Simulation summary

Compound  Symmetry  Functional  Atomic volume [A^3/atom]  experiment
Ni2Pt2Al3Si5  Fmm2  r2SCAN  14.8  -
M-YTaO4  -  PET-OMat-S (machine-learned potential)  12.6  YTaO4 (P2/c): volume = 12.25 Å³/atom (diffraction)
CdHgSSe  Pmn2_1  Stillinger-Weber (force field)  26.4  -
AlGa2B3N6  P31m  PBEsol  8.4  -
PdPt3P2Te6  C2/m  PBEsol  22.4  -
Y2Ni2Ga  Immm  PBEsol  17.9  -
Ta2Re4W  C2/m  r2SCAN  15.7  -
chalcopyrite ZnGeP2  I-42d  HISS  19.8  volume = 20.05 Å³/atom (diffraction)
Mg2Y3In  P4/mmm  r²SCAN+D3(BJ)-ATM  26.8  -
AgTlS2  C2/m  r2SCAN  20.7  -
Zr3GeO  Cmcm  r²SCAN+D3(BJ)  16.6  -
Cd2ZnTe3  Cc  PET-OMat-S+D3(BJ) (machine-learned potential)  32.3  -
Ca5Au2  C2/c  r2SCAN  31.7  volume = 31.50 Å³/atom (diffraction)
AlGaSi2O6  P31m  PBEsol  11.4  -
LaIrSb  P-62m  r2SCAN  23.2  -
Hf3AlN  Cmcm  r²SCAN+D3(BJ)-ATM  16.5  -